Y2TaNbO8 (space group P2) by HSE06+BSE → lowest direct exciton binding energy 1.144 eV, energy of the first bright exciton 4.963 eV, index of refraction at 589 nm (excitons included) 2.216
Na2PbI4 (space group Cmmm), +2.4% (001) biaxial strain by HSE06+BSE → lowest direct exciton binding energy 0.468 eV, energy of the first bright exciton 3.388 eV, index of refraction at 589 nm (excitons included) 2.426
thortveitite-type scandium pyrogermanate (space group C2/m), -0.75% (100) biaxial strain by HSE06+BSE → lowest direct exciton binding energy 0.898 eV, energy of the first bright exciton 5.540 eV, index of refraction at 589 nm (excitons included) 1.958; vs measured: unstrained Sc2Ge2O7 (C2/m): refractive index 1.847
PNO (space group P32) by HSE06+BSE → lowest direct exciton binding energy 1.275 eV, energy of the first bright exciton 6.251 eV, index of refraction at 589 nm (excitons included) 1.884
β-cristobalite SiO2 (space group I-42d) by HSE06+BSE → lowest direct exciton binding energy 1.293 eV, index of refraction at 589 nm (excitons included) 1.527; vs measured: SiO2 (amorphous, fused quartz): refractive index 1.46 (visible); SiO2 (α-quartz, P3121): exciton binding energy 0.6 eV (single crystal, approximate, absorption edge minus first exciton peak)
Li2BaTiO4 (space group I-42m), +0.75% axial strain in the [001] direction by HSE06+BSE → lowest direct exciton binding energy 1.600 eV, energy of the first bright exciton 4.910 eV, index of refraction at 589 nm (excitons included) 2.020
Hf2TiSiO8 (space group I-4m2), under an applied pressure of 9 GPa by HSE06+BSE → lowest direct exciton binding energy 0.590 eV, energy of the first bright exciton 5.084 eV, index of refraction at 589 nm (excitons included) 2.093
KHO (space group P21) by HSE06+BSE → lowest direct exciton binding energy 1.004 eV, index of refraction at 589 nm (excitons included) 1.697; vs measured: KHO (P21/m): refractive index 1.486 (at 589 nm, least principal value)
MgHgF4 (space group P4/mmm) by HSE06+BSE → lowest direct exciton binding energy 1.233 eV, R at 589 nm 6.767 %, index of refraction at 589 nm 1.703
Na2CdBr4 (space group Cmmm) by HSE06+BSE → lowest direct exciton binding energy 0.972 eV, energy of the first bright exciton 3.765 eV, index of refraction at 589 nm (excitons included) 1.949
LiLuC2O6 (space group R-3), +0.8% axial strain in the [0001] direction by HSE06+BSE (remark: doubtful) → lowest direct exciton binding energy 2.590 eV, energy of the first bright exciton 5.382 eV, index of refraction at 589 nm (excitons included) 1.816
AuBC4N4 (space group P-43m) by HSE06+BSE → lowest direct exciton binding energy 1.591 eV, energy of the first bright exciton 3.955 eV, index of refraction at 589 nm (excitons included) 1.826
SrCaHf3O8 (space group Cm) by HSE06+BSE → lowest direct exciton binding energy 0.877 eV, energy of the first bright exciton 5.232 eV, index of refraction at 589 nm (excitons included) 2.002
STO (SrTiO3) (space group R3c) by G0W0+BSE → lowest direct exciton binding energy 0.435 eV, index of refraction at 589 nm (excitons included) 2.347; vs measured: SrTiO3 (Pm-3m): refractive index 2.49 (average index, visible)
CaHgF4 (space group P4/mmm) by HSE06+BSE → lowest direct exciton binding energy 1.373 eV, index of refraction at 589 nm (excitons included) 1.720
titania-B by HSE06+BSE → lowest direct exciton binding energy 0.535 eV, energy of the first bright exciton 4.032 eV, index of refraction at 589 nm (excitons included) 2.455; vs measured: TiO2 (anatase, I41/amd): refractive index 2.52; TiO2 (rutile, P42/mnm): exciton binding energy 4 meV (1.6 K, approximate, 1s exciton peak below main edge, wavelength-modulated optical absorption)
quicklime (CaO), +1.6% (111) biaxial strain by HSE06+BSE → lowest direct exciton binding energy 0.494 eV, energy of the first bright exciton 5.092 eV, index of refraction at 589 nm (excitons included) 2.044; vs measured: unstrained CaO (lime, Fm-3m): refractive index 1.838 (at 589 nm)
carbon dioxide (CO2) (space group R-3m) by G0W0+BSE → lowest direct exciton binding energy 5.166 eV, energy of the first bright exciton 10.29 eV, index of refraction at 589 nm (excitons included) 1.428; vs measured: CO2 (cubic): refractive index 1.4 (at 589 nm, solid CO2)
NaGeO6I (space group P312), -2% (0001) biaxial strain by HSE06+BSE → lowest direct exciton binding energy 1.564 eV, energy of the first bright exciton 4.458 eV, index of refraction at 589 nm (excitons included) 1.848
scheelite-type strontium tungstate, -1.6% axial strain in the [110] direction by HSE06+BSE → lowest direct exciton binding energy 1.778 eV, energy of the first bright exciton 4.612 eV, index of refraction at 589 nm (excitons included) 1.951; vs measured: unstrained SrWO4 (I41/a): refractive index 1.8618 (at 589 nm, in the basal plane)
Zn2HfTiO6 (space group R3) by HSE06+BSE → lowest direct exciton binding energy 0.917 eV, energy of the first bright exciton 4.247 eV, index of refraction at 589 nm (excitons included) 2.224
LuCuO2 (space group P63/mmc), -1% biaxial strain in the (10-10) plane by HSE06+BSE (remark: doubtful) → lowest direct exciton binding energy 0.837 eV, index of refraction at 589 nm (excitons included) 2.380
KAgF2 (space group P63/mmc), -1.5% (11-20) biaxial strain by HSE06+BSE → lowest direct exciton binding energy 1.732 eV
AlBN2 (space group Cm), +1.5% (001) biaxial strain by HSE06+BSE → lowest direct exciton binding energy 0.435 eV, energy of the first bright exciton 4.329 eV, index of refraction at 589 nm (excitons included) 2.360
Mg3CdO4 (space group R-3m), using the Mg3ZnO4 cell parameters by HSE06+BSE → lowest direct exciton binding energy 0.767 eV, index of refraction at 589 nm (excitons included) 1.885
Na2SiSeO6 (space group R3) by HSE06+BSE → lowest direct exciton binding energy 1.800 eV, energy of the first bright exciton 4.020 eV, index of refraction at 589 nm (excitons included) 1.829
CsC (space group P-62m) by HSE06+BSE → lowest direct exciton binding energy 0.881 eV, index of refraction at 589 nm (excitons included) 1.906
B3 beryllium sulphide, -1% axial strain in the [110] direction by HSE06+BSE → lowest direct exciton binding energy 0.332 eV, energy of the first bright exciton 6.364 eV, index of refraction at 589 nm (excitons included) 2.499
K2RbBiF6 (space group R3), +2% (11-20) biaxial strain by HSE06+BSE → lowest direct exciton binding energy 2.080 eV, energy of the first bright exciton 4.192 eV, index of refraction at 589 nm (excitons included) 1.609
Li2YO6I (space group R-3), under an applied pressure of 8 GPa by HSE06+BSE → lowest direct exciton binding energy 1.625 eV, energy of the first bright exciton 4.520 eV, index of refraction at 589 nm (excitons included) 1.971
strontium gallium tantalate (Sr2GaTaO6) (space group I4/m) by HSE06+BSE → lowest direct exciton binding energy 1.043 eV, index of refraction at 589 nm (excitons included) 2.073
BaFBr (space group P-6m2), using the BaFI cell parameters by HSE06+BSE → lowest direct exciton binding energy 0.685 eV, energy of the first bright exciton 4.831 eV, index of refraction at 589 nm (excitons included) 1.875; vs measured: unstrained BaFBr (P4/nmm): refractive index 1.738 (powder, at 589 nm, in the basal plane, grain immersion in white light)